Calculated properties

## C2Fe2V3 [I4/mmm]
GGA-PBEsol results
volume: 9.9 Å³/atom

## Mn3O4Sr [P21]
r²SCAN+U results
volume: 13.7 Å³/atom

## TiMoPt2 [Pmma]
r²SCAN results
volume: 15.4 Å³/atom

## Ca2O5Pt2 [P21/m]
r²SCAN results
volume: 12.4 Å³/atom

## La3ZrS5 [Amm2], no spin
r²SCAN+rVV10 results
volume: 23.7 Å³/atom

## In4PbTe3 [I4/mcm]
r²SCAN+rVV10 results
volume: 30.5 Å³/atom

## AlBe3O8V2 [P21/m]
r²SCAN+U results
volume: 8.5 Å³/atom

## AlGeN3Zn [I-42d]
r²SCAN results
volume: 11.0 Å³/atom

## AlCdF7Sr [P21212]
r²SCAN results
volume: 12.5 Å³/atom

## AsC3Sc5 [C2/m]
r²SCAN results
volume: 15.5 Å³/atom

## CuMo2Pd [I4/mmm]
r²SCAN results
volume: 14.3 Å³/atom

## S19Sc12Sr [P63/mmc]
r²SCAN results
volume: 22.5 Å³/atom

## AsCu3 [C2/m], spin-paired calculation
r²SCAN+rVV10 results
volume: 14.0 Å³/atom
observed: AsCu3 (P-3c1): volume = 13.48 Å³/atom (diffraction)

## BrCNa2 [Immm]
r²SCAN results
volume: 22.9 Å³/atom

## Fe4Nb2SiZr [R3m]
GGA-PBEsol results
volume: 13.5 Å³/atom

## Br3GeHg [P-1], spin-paired calculation
r²SCAN+rVV10 results
volume: 30.9 Å³/atom